Computed values

When wurtzite copper monoiodide (P6₃mc) is calculated with GGA-PBE (remark: without LO-TO splitting), the top zone-centre optical mode is 136 cm⁻¹. Experiment gives CuI (zinc blende (gamma), F-43m) a highest zone-centre phonon of 133.3 cm⁻¹ (single crystal, 10 K, first-order Raman scattering). We ran GGA-PBE on Ti2SiGe (Pmmm) (-2.4% biaxial strain in the (100) plane) (remark: without LO-TO splitting) and found that its top zone-centre optical mode is 356 cm⁻¹. When trigonal CV₂ (P3̄m1) is calculated with GGA-PBE (remark: without LO-TO splitting), the top zone-centre optical mode is 680 cm⁻¹. When Zn5S3Se2 (R3m) is calculated with GGA-PBEsol (remark: without LO-TO splitting), the top zone-centre optical mode is 333 cm⁻¹. We ran GGA-PBE on tetragonal Ru-Cu-Al compound RuCuAl₂ (P4/mmm) (remark: without LO-TO splitting) and found that its top zone-centre optical mode is 396 cm⁻¹. When rock salt rubidium chloride (Fm3̄m) is calculated with RPBE (remark: without LO-TO splitting), the top zone-centre optical mode is 84 cm⁻¹. When RbCl (Fm-3m) is measured, the highest zone-centre phonon is 118 cm⁻¹ (film, far-infrared transmission). When hexagonal BaS (barium monosulfide) (P6₃/mmc) (initial structure: NiAs type) is calculated with LDA (remark: without LO-TO splitting), the top zone-centre optical mode is 236 cm⁻¹. In experiments on BaS (Fm-3m), the highest zone-centre phonon is 150 cm⁻¹ (infrared reflection TO mode). We ran GGA-PBE on a 2D form of InS (indium(II) sulfide) (-0.75% in-plane uniaxial strain perpendicular to the shortest lattice vector) (remark: without LO-TO splitting) and found that its top zone-centre optical mode is 280 cm⁻¹.